{"compound": "CdZnO2", "space_group": "P-4m2", "system": "+3% shear strain between [110] and [001]", "method": "PET-OMAD-S (machine-learned potential)", "remark": "without LO-TO splitting", "top optical phonon [cm-1]": 488}
{"compound": "Co2PtNi5", "space_group": "P4/mmm, no. 123", "method": "PET-OMat-S (machine-learned potential)", "remark": "without LO-TO splitting", "top optical phonon [cm-1]": 264}
{"compound": "Mg2Cd2TeSe3", "space_group": "R3m", "method": "GGA-PBEsol", "remark": "without LO-TO splitting", "top optical phonon [cm-1]": 314}
{"compound": "ThCu2H2", "space_group": "P6/mmm, no. 191", "method": "GGA-PBEsol", "remark": "without LO-TO splitting", "top optical phonon [cm-1]": 968}
{"compound": "YScN2", "space_group": "P4/mmm", "system": "+0.8% uniaxial strain along [110]", "method": "GGA-PBE", "remark": "without LO-TO splitting", "top optical phonon [cm-1]": 515}
{"compound": "CsAgO", "space_group": "I4/mmm, no. 139", "system": "(001)-plane biaxial strain: +1%", "method": "GGA-PBE", "remark": "without LO-TO splitting", "top optical phonon [cm-1]": 459}
{"compound": "InAlGa2S6", "space_group": "Cm, no. 8", "method": "MACE-MPA-0 (machine-learned potential)", "remark": "without LO-TO splitting", "top optical phonon [cm-1]": 354}
{"compound": "B2 TiZn", "space_group": "Pm-3m", "system": "+1.6% biaxial strain in the (001) plane, other dimensions held", "method": "GGA-PBEsol", "remark": "without LO-TO splitting", "top optical phonon [cm-1]": 220}
{"compound": "CdHgSTe", "space_group": "R3m", "system": "-3% biaxial strain in the (0001) plane", "method": "GGA-PBE", "remark": "without LO-TO splitting", "top optical phonon [cm-1]": 245}
{"compound": "hcp Al", "space_group": "P63/mmc", "method": "GGA-PBEsol", "remark": "without LO-TO splitting", "top optical phonon [cm-1]": 309}
{"compound": "ordered Si0.5Ge0.5", "space_group": "R-3m, no. 166", "system": "(10-10)-plane biaxial strain: +1%", "method": "PET-OMat-S (machine-learned potential)", "remark": "without LO-TO splitting", "top optical phonon [cm-1]": 467, "measured": "Si0.5Ge0.5 (diamond-type random alloy, Fd-3m): highest zone-centre phonon = 490 cm⁻¹ (film, 300 K, Raman scattering)"}
{"compound": "LiYZr2O6", "space_group": "Amm2, no. 38", "method": "SevenNet-0 (machine-learned potential)", "remark": "without LO-TO splitting", "top optical phonon [cm-1]": 768}
{"compound": "ordered Sn0.5Ge0.5O2", "space_group": "Cmmm, no. 65", "system": "uniaxial strain ∥ [010]: -1.2%", "method": "rigid-ion Morse (force field)", "remark": "without LO-TO splitting", "top optical phonon [cm-1]": 933}
{"compound": "CaCdO2", "space_group": "P4/mmm, no. 123", "system": "+3.6% biaxial strain parallel to (001), zero out-of-plane strain", "method": "PET-OMAD-S (machine-learned potential)", "remark": "without LO-TO splitting", "top optical phonon [cm-1]": 387}
{"compound": "ordered Cd0.5Zn0.5S", "space_group": "P3m1, no. 156", "system": "uniaxial strain ∥ [0001]: -3.6%", "method": "GGA-PBEsol", "remark": "without LO-TO splitting", "top optical phonon [cm-1]": 336}
{"compound": "dhcp palladium", "method": "PET-OMat-S (machine-learned potential)", "remark": "without LO-TO splitting", "top optical phonon [cm-1]": 209}